Simulation summary

formula; space group; system; method; atomic volume [Å³/atom]; experiment
wurtzite BP; P6_3mc, No. 186; at 1.5 GPa; LDA; 11.2; BP (F-43m) at ambient pressure: volume = 11.77 Å³/atom (diffraction)